First-principles data

| Compound | Space group | Method | Result | experiment |
|---|---|---|---|---|
| PtAuZn | I4mm | r2SCAN meta-GGA | lattice parameter a 2.883 angstrom; lattice parameter c 11.07 angstrom; calculated density 16.51 g cm⁻³; average nearest-neighbor distance 2.652 angstrom | - |
| calcium titanate-type magnesium aluminium oxide | - | r2SCAN meta-GGA | lattice parameter a 2.775 angstrom; b-axis length 9.170 angstrom; lattice parameter c 9.372 angstrom; calculated density 3.962 g cm⁻³; average nearest-neighbor distance 1.899 angstrom; minimum first-shell distance around O 1.836 angstrom | a = 2.79, b = 9.213, c = 9.397 Å (single crystal, single-crystal X-ray diffraction, on the paper's own axes); MgAl2O4 (spinel, Fd-3m): density = 3.55 g/cm³ |